Computed values

Q: What does DFT-r2SCAN give for NbTc3 (P63/mmc)?
A: The net magnetic moment is 0.00 μB/atom.

Q: What does r²SCAN+U give for triclinic Co4 F15 (P1)?
A: The volume is 14.4 Å³/atom.

Q: What does DFT-r2SCAN give for trigonal Be2 Co3 Ge1 (P3̄m1)?
A: The volume is 9.6 Å³/atom.

Q: What does DFT-r2SCAN give for monoclinic Mn1 Na1 Ni1 O4 (P2₁/m)?
A: The formation energy is -1.73 eV/atom.

Q: What does HSEsol give for cubic Cs2 K1 Sb1 (F4̄3m)?
A: The formation energy is -0.45 eV/atom.

Q: What does DFT-r2SCAN give for X2-Lu₂SiO₅ (C2/c)?
A: The density is 7.42 g/cm³, the energy above competing phases is -10 meV/atom and the cohesive energy is 7.06 eV/atom.
In experiments on Lu2SiO5 (C2/c), the density is 7.4 g/cm³.

Task: estimate the HSEsol result for hexagonal Na3 Nb3 S4 Se2 (P6̄2m).
Answer: volume 18.1 Å³/atom

Task: estimate the r²SCAN+rVV10 result for hexagonal K2 Te2 (P6̄2m).
Answer: formation energy -0.99 eV/atom

Task: estimate the DFT-HSE06 result for rhombohedral Na3 O3 Rb1 Sn1 (R3̄).
Answer: calculated least direct gap 3.18 eV

Q: What does vdW-DF-cx give for trigonal Ag1 S2 Sm1 (P3̄m1)?
A: The formation energy is -1.31 eV/atom.

Task: estimate the DFT-r2SCAN result for rhombohedral In1 Ni6 Pa8 (R3̄).
Answer: shear modulus 32 GPa and Young's modulus 87.7 GPa

Task: estimate the DFT-PBE result for triclinic Hg1 Si3 Te6 (P1̄) (NM calculation).
Answer: calculated band gap 1.46 eV

Q: What does r²SCAN+U give for monoclinic O3 Rb2 V1 (C2/m)?
A: The volume is 19.6 Å³/atom.

Task: estimate the DFT-r2SCAN result for SrSi6 (Cmcm).
Answer: net magnetic moment 0.00 μB/atom

Q: What does r²SCAN+U give for tetragonal Cr1 Cs1 F3 (P4/mbm)?
A: The density is 4.77 g/cm³ and the energy above competing phases is 41 meV/atom.

Q: What does DFT-PBE give for Na3BS3 (R-3c)?
A: The bulk modulus is 28 GPa.

Q: What does r²SCAN+D3 give for monoclinic Mg1 O6 V3 (P2₁)?
A: The formation energy is -2.74 eV/atom.

Q: What does DFT-HSE06 give for triclinic H1 Li1 O4 S1 (P1)?
A: The calculated least direct gap is 8.23 eV.

Q: What does DFT-r2SCAN give for cubic Ag4 Hf3 Sn4 (P4̄3m)?
A: The formation energy is -0.01 eV/atom.

Q: What does DFT-r2SCAN give for tetragonal Cs3 H1 Mn2 P2 (I4/mmm)?
A: The net magnetic moment is 0.00 μB/atom.

Task: estimate the r²SCAN+U result for Ni2O(PO4) (I41/amd).
Answer: net magnetic moment 0.38 μB/atom

Task: estimate the DFT-r2SCAN result for tetragonal K1 O3 (I4/mcm).
Answer: volume 16.4 Å³/atom
Experiment gives K1 O3 (I4/mcm) a volume of 16.64 Å³/atom (253 K, diffraction).

Task: estimate the DFT-r2SCAN result for Cs2NbF6 (C2/m).
Answer: density 4.53 g/cm³, energy above competing phases -11 meV/atom and cohesive energy 4.73 eV/atom

Task: estimate the DFT-PBE result for cubic In4 Sc1 Y3 (Im3̄m).
Answer: shear modulus 20.9 GPa and Young's modulus 56 GPa